PET-MAD-S 1.6 (machine-learned potential) run on trigonal AlGaP2 (space group P3m1, No. 156) finished: volume per atom = 20.4 A^3/atom
DFT-PBEsol run on rhombohedral CdZnAsI (space group R3m, No. 160) finished: volume per atom = 30.3 A^3/atom
DFT-PBEsol run on Y3Si6N11 (space group P4bm), +1% biaxial strain in the (001) plane finished: volume per atom = 12.0 A^3/atom
DFT-r2SCAN run on orthorhombic TiGeSi2O8 (space group Immm, No. 71), -2% biaxial strain in the (100) plane finished: volume per atom = 8.6 A^3/atom
DFT-PBE run on tetragonal GeSiO4 (space group I41md, No. 109) finished: volume per atom = 8.9 A^3/atom
DFT-PBE run on ScBi2RuO6 (space group R3) finished: volume per atom = 13.4 A^3/atom
DFT-PBEsol run on monoclinic InGaAlP3 (space group Cm, No. 8), +0.5% uniaxial strain along [010] finished: volume per atom = 21.9 A^3/atom
DFT-PBE run on hexagonal LiMgPt4 (space group P-6, No. 174) finished: volume per atom = 15.2 A^3/atom
WC run on hexagonal LiCaGa (space group P-6m2, No. 187) finished: volume per atom = 22.4 A^3/atom
DFT (LDA) run on cubic dirubidium sulfide, -3% biaxial strain in the (001) plane finished: volume per atom = 34.4 A^3/atom; vs experiment: unstrained Rb2S (Fm-3m): volume = 37.31 Å³/atom (diffraction)
DFT-PBEsol run on tetragonal Pb2TiSnO6 (space group P4mm, No. 99), +3.6% biaxial strain in the (110) plane finished: volume per atom = 13.7 A^3/atom
PW91 run on delafossite copper aluminum dioxide (space group R-3m, No. 166) finished: volume per atom = 10.3 A^3/atom; vs experiment: volume = 10.04 Å³/atom (diffraction)
PET-OMat-S (machine-learned potential) run on cubic Mg3CTe (space group Pm-3m, No. 221), +0.8% biaxial strain in the (001) plane finished: volume per atom = 18.3 A^3/atom
DFT (LDA) run on trigonal InGe2SbTe5 (space group P3m1, No. 156) finished: volume per atom = 28.2 A^3/atom
DFT-PBEsol run on AlWMo2 (space group P2/m) finished: volume per atom = 15.2 A^3/atom
PBE+SOC run on HfTi2N3 (space group C2/m) finished: volume per atom = 10.4 A^3/atom
DFT-PBE run on monoclinic Pt2PdNiSi4 (space group Pm, No. 6), -1.2% biaxial strain in the (100) plane finished: volume per atom = 14.3 A^3/atom
rev-vdW-DF2 run on rhombohedral Zn3GeO4 (space group R3m, No. 160) finished: volume per atom = 12.6 A^3/atom
PET-OMat-S (machine-learned potential) run on Au3Cu3Sn2 (space group P-6m2), +1% biaxial strain in the (0001) plane finished: volume per atom = 17.6 A^3/atom
optB88-vdW run on rhombohedral Li2NbPO6 (space group R3, No. 146) finished: volume per atom = 9.6 A^3/atom
DFT-PBEsol run on Li2BiNbO6 (space group P4/m), at 4 GPa finished: volume per atom = 11.7 A^3/atom
DFT-r2SCAN run on orthorhombic TaTi2Al6 (space group C222, No. 21), at 5 GPa finished: volume per atom = 15.9 A^3/atom
DFT (LDA) run on monoclinic ZrTiSn2Te8 (space group P2/m, No. 10), -0.8% biaxial strain in the (100) plane finished: volume per atom = 29.2 A^3/atom
PBE+U run on monoclinic Fe5CrO8 (space group P2/m, No. 10) finished: volume per atom = 11.1 A^3/atom